| Crystal | Symmetry | Case | experiment | Theory | Magnetic moment per atom [μ_B/atom] |
|---|---|---|---|---|---|
| inverse Heusler Mn2CoGe | - | -2.25% (001) biaxial strain, out-of-plane dimension fixed | unstrained Mn2CoGe (F-43m): saturation moment per atom = 0.7475 μB (polycrystal, 5 K, SQUID) | WC | 0.75 |
| vanadium dioxide | No. 12 | at the lattice parameters of MnO2 | - | PBEsol | 0.33 |
| Cr3Al4 | I4/mmm | - | - | SCAN+rVV10 | 0.29 |
| MoRuCoAl | Pmmm | on the lattice of TaRuCoAl | - | BEEF-vdW | 0.43 |
| Ca2MnCrF10 | No. 2 | pressure: 6 GPa | - | PBEsol | 0.50 |
| Cr4Fe | I4/m | - | - | r2SCAN+rVV10 | 0.48 |
| CoAg6Al | No. 123 | +2.25% (001) biaxial strain, out-of-plane dimension fixed | - | r²SCAN | 0.00 |
| MnFe3Ni12 | P4/mmm | - | - | TM | 1.25 |
| Mn2CoSn | No. 216 | pressure: 20 GPa | Mn2CoSn (F-43m) at ambient pressure: saturation moment per atom = 0.745 μB (polycrystal, 5 K, SQUID) | LAK | 2.19 |
| NbVBr6 | No. 225 | - | - | LDA+U | 0.25 |
| Nb6Co7 μ phase | - | - | - | vdW-DF2 | 0.02 |
| Ba2MnO3 | P-3m1 | - | - | optB86b-vdW | 0.83 |